Calculated properties

alpha-strontium metatantalate | r²SCAN+rVV10 | E_form: -3.3 eV atom⁻¹
LaTi2Al20 (Fd-3m) | revPBE | E_form: -0.2 eV atom⁻¹
Ca2Mg5Si8O22(OH)2 (C2/m) | DFT (PBE) | calculated lowest direct bandgap: 4.89 eV
TlAsSe2 (P2_1/c) | RPBE (remark: it relaxed far from the starting structure) | average volume per atom: 41 A^3/atom; vs observed: volume 27.29 Å³/atom (293 K, diffraction)
Hg3Se2Br2 (C2/m) | DFT-LDA | average volume per atom: 27 A^3/atom; vs observed: volume 28.79 Å³/atom (diffraction)
B2 iron monoaluminide | revTPSS | spin moment of iron: 1.14 μB; vs observed: ordered moment 0 μB (for Fe)
ytterbium telluride (YbTe) (Fm-3m) | DFT (PBEsol) | bulk modulus B_0: 45 GPa; vs observed: bulk modulus 46 GPa (powder, high-pressure X-ray diffraction)
barium manganese fluoride (BaMnF4) (Cmc2_1) | PBE, Reuss's bound, as under hydrostatic pressure | bulk modulus B_0: 50 GPa
ZnWO4 (P2/c) | AM05 | bulk modulus B_0: 146 GPa; vs observed: bulk modulus 145 GPa (wolframite, powder, high-pressure x-ray diffraction)
3C-silicon carbide | vdW-DF-cx | bulk modulus B_0: 217 GPa; vs observed: bulk modulus 220 GPa (β)
spinel manganese ferrite | HSEsol | bulk modulus B_0: 185 GPa; vs observed: bulk modulus 185 GPa (spinel)
EuTiO3 (Pm-3m), on the r2SCAN structure | HISS | calculated energy band gap: 1.1 eV
NaV2O5 (Pmmn) | r²SCAN+D4 | calculated lowest direct bandgap: 0.90 eV; vs observed: optical gap 0.9 eV (single crystal, 300 K, ellipsometry)
BiTaO4 (Pnna), on the r2SCAN structure | evGW0 | calculated energy band gap: 4.8 eV; vs observed: BiTaO4 (phase not stated): band gap 2.7 eV
cubic zinc sulfide | r²SCANh | characteristic Debye temperature Θ: 364 K; vs observed: Debye temperature 315 K (zincblende)
SrMn2As2 (P-3m1) | r²SCAN0 | unit-cell edge length a: 4.352 Å | c: 7.326 Å; vs observed: a = 4.306, c = 7.315 Å (X-ray diffraction)